| crystal | space group | system | measured | functional | remark | result |
|---|---|---|---|---|---|---|
| AgIn2 | Fm-3m | - | - | r2SCAN | - | density of electronic states g(E) within roughly 0.2 eV on either side of the Fermi level 0.348 states/eV per atom; average electron speed at the Fermi level 13.04 10⁵ m/s; intraband plasma frequency ωp (isotropic average) 8.139 eV; direction-averaged ρλ 10.05 10⁻¹⁶ Ω m² |
| MgNbOsGa | F-43m | - | - | PBEsol | doubtful | ε(0) 50.9 |
| Cs2K2ZnBiP | R3m | - | - | rSCAN | doubtful: it includes the strain energy of another functional's geometry | Cs2K2ZnP2–Cs2K2ZnBi2 mixing energy (R-3m endmembers as reference) 11.93 meV atom⁻¹ |
| SnHf2Sb3 | P-4m2, No. 115 | (100) biaxial strain, ε = +2.25% | - | r2SCAN | - | density of electronic states g(E) within roughly 0.2 eV on either side of the Fermi level 0.353 states/eV per atom; ΔE vs. the undeformed cell 12.47 meV atom⁻¹; mean in-plane normal stress in the tension-positive convention 3.549 GPa |
| ordered Sc0.25Al0.75N | Pm, No. 6 | - | Sc0.25Al0.75N (wurtzite, P63mc): static permittivity 12.5 (film, along c, impedance spectroscopy) | r2SCAN | - | ε(0) 9.7 |
| WGeSi | P-62m, No. 189 | constrained to the RuGeSi lattice | - | vdW-DF3-opt1 | doubtful | density of electronic states g(E) within roughly 0.2 eV on either side of the Fermi level 0.553 states/eV per atom |
| AuRb2Cs2IBr2 | Cmmm, No. 65 | - | - | PBEsol | - | ΔHf -1.36 eV/atom |
| AuZrGe2 | P4/nmm, No. 129 | constrained to the ZrCuGe2 lattice | - | PBEsol | - | calculated band gap 0.00 eV |